First-principles data

w-BN, +1.6% (101̄0) biaxial strain | DFT (PBEsol) | static dielectric constant 7.0 [lab value: unstrained BN (phase not stated): static permittivity 7.1]
zinc-blende AlN | DFT (PBE) | static dielectric constant 8.7 [lab value: AlN (F-43m): static permittivity 8.07 (film, from the ellipsometric dielectric function)]
Zn₃S₂Se (space group P3m1), +1.2% (112̄0) biaxial strain | DFT (PBE) (remark: doubtful) | static dielectric constant 10.2
HfSn₃O₈ (space group Cmmm), -0.5% (001) biaxial strain | DFT (PBE) | static dielectric constant 14.9
ordered Mg₀.₇₅Zn₀.₂₅O (space group Cmmm), -1.2% (001) biaxial strain | DFT (PBEsol) | static dielectric constant 12.0
MgS (space group P63mc) | DFT (PBEsol) | static dielectric constant 6.7 [lab value: MgS (rock salt, Fm-3m): static permittivity 11]
BAlN₂ (space group P3m1) | DFT (PBEsol) | static dielectric constant 10.3
LaAgO₂ (space group P6₃/mmc), under an applied pressure of 20 GPa | DFT (PBE) | static dielectric constant 9.9
Ge3SiO8 (space group C2) | DFT (PBE) | static dielectric constant 5.2
ordered Cd₀.₅Zn₀.₅Te (space group P4̄m2), ε_[001] = +1.6%, uniaxial | DFT (PBE) (remark: doubtful) | static dielectric constant 13.2
CsH2PO3Te (space group Cm) | DFT (PBEsol) | static dielectric constant 6.4
half-Heusler TaFeSb (space group F4̄3m), +0.5% (001) biaxial strain | DFT (PBEsol) | static dielectric constant 36.0